DFT results

Formula  Symmetry  Case  experiment  Method  Result
Sn2GeSe6  P-31m, no. 162  -  -  DFT (LDA)  volume 24 Å³ per atom
Cs2CdPbBr6  Fm-3m, no. 225  -2% equibiaxial strain in (001)  -  PET-OMat-S (machine-learned potential)  volume 38 Å³ per atom
Ag  I4/mmm, no. 139  -  Ag (Fm-3m): volume 16.87 Å³/atom (diffraction)  EAM (force field)  volume 18 Å³ per atom
ordered YSc0.5Ga0.5N2  P2/m, no. 10  -  -  DFT-r2SCAN  compression modulus 180 GPa
W2SSe3  P2/m  +2% biaxial strain in the (001) plane, other dimensions held  -  PBE+D3(BJ)  theoretical band-gap energy 0.8 eV
hcp Ir  -  -  Ir (Fm-3m): bulk modulus 355 GPa  DFT-PBE  compression modulus 347 GPa
ordered GeS0.25Se0.75  Pm, no. 6  -0.5% uniaxial deformation along [010]  -  rev-vdW-DF2  d_max from S to its first coordination shell 2.501 angstrom; average strain perpendicular to the loading direction 0.224 %
Zr2PtSe6  -  two-dimensional (2D) nanosheet  -  DFT-PBE  ionization potential (IP) 5.5 eV
ordered In0.5Ga0.5Te  I4/mcm, no. 140  uniaxial [001] strain of +2.4%, laterally clamped  -  DFT-PBEsol  energy relative to the unstrained structure 3.459 meV/atom; applied uniaxial stress (σ > 0 for tension) 1.640 GPa
Fe2Pt3AuNi2  Pmm2, no. 25  -  -  SevenNet-0 (machine-learned potential)  compression modulus 177 GPa
Al4TeSeS2  P3m1  -  -  PET-OMat-S+D3(BJ) (machine-learned potential)  compression modulus 30 GPa
Y2FeGa10  I4/mmm, no. 139  -  -  DFT-PBE  net spin moment 0.0 μB/atom
Zr3TiNb2N6  Pm  +3% uniaxial strain along [100]  -  DFT-PBE  D(E) averaged from about 0.4 eV below to about 0.4 eV above E_F 0.390 states/eV per atom; energy relative to the unstrained structure 10.10 meV/atom; applied uniaxial stress (σ > 0 for tension) 9.528 GPa
In4PbI6  Pbam, no. 55  -  -  MACE-MPA-0 (machine-learned potential)  compression modulus 12 GPa
In2GaP3  I-4m2, no. 119  -3% equibiaxial strain in (001)  -  DFT-PBEsol  lowest Γ-point phonon frequency excluding acoustic modes (imaginary reported as negative) 57.40 cm-1
CaPdBr6  R-3, no. 148  -  -  PW91  volume 30 Å³ per atom